{"compound": "BaY2Au3Si3", "space_group": "P-6m2", "method": "GGA-PBE", "volume [Å³ per atom]": 22.9}
{"compound": "delafossite LaCuO2", "space_group": "R-3m", "method": "r²SCAN", "volume [Å³ per atom]": 18.1, "measured": "volume 18.10 Å³/atom (diffraction)"}
{"compound": "orthorhombic Ni8 Zr9", "space_group": "Immm, No. 71", "method": "r²SCAN", "formation energy from the elements [eV atom⁻¹]": -0.40}
{"compound": "tetragonal B1 Na1 O4 Si1", "space_group": "I-4, No. 82", "method": "r²SCAN", "hole self-trapping energy [eV]": 1.13, "depth of the in-gap state of the self-trapped hole [eV]": 2.67}
{"compound": "cubic Al1 O6 Pb2 Sb1", "space_group": "Fm-3m, No. 225", "method": "r2SCAN+rVV10", "maximum eigenvalue of the hole effective-mass tensor [m₀]": 0.70, "energy separation between the highest and second-highest valence bands at the VBM k-point [eV]": 0.25, "closest approach in energy of the next band to the lowest conduction band in the vicinity of the CBM [eV]": 4.60, "minimum splitting between the top two valence bands near the VBM [eV]": 0.16}
{"compound": "SnS grown at 300 °C (anion share 1) with Na at a doping level of 10^18.4 cm⁻³", "method": "r2SCAN", "remark": "in holes, at the solubility limit", "log₁₀(doping limit/cm⁻³)": 20.09}
{"compound": "Cu3Mg2TaO6", "space_group": "C2/m", "method": "HSE", "theoretical direct gap Eg^dir [eV]": 3.06}
{"compound": "orthorhombic Al1 K2 Na1 O3", "space_group": "Cmme, No. 67", "system": "site: K", "method": "an estimate of Eu²⁺'s light (r2SCAN+U ΔSCF and a learned potential's force constants)", "estimated Eu²⁺ Stokes shift [eV]": 0.46, "est. emission FWHM (Eu²⁺, 300 K) [meV]": 275}
{"compound": "tetragonal H1 I1 Sr1", "space_group": "P4/nmm, No. 129", "method": "vdW-DF-cx", "formation energy from the elements [eV atom⁻¹]": -1.26}
{"compound": "orthorhombic Na2 O6 Si2 Zn1", "space_group": "Fdd2, No. 43", "method": "r²SCAN", "formation energy from the elements [eV atom⁻¹]": -2.55}
{"compound": "Ce2In", "space_group": "P63/mmc", "method": "r2SCAN+rVV10", "volume [Å³ per atom]": 29.4}
{"compound": "Si2As2S", "space_group": "Cc", "method": "r2SCAN+rVV10", "formation energy from the elements [eV atom⁻¹]": -0.25}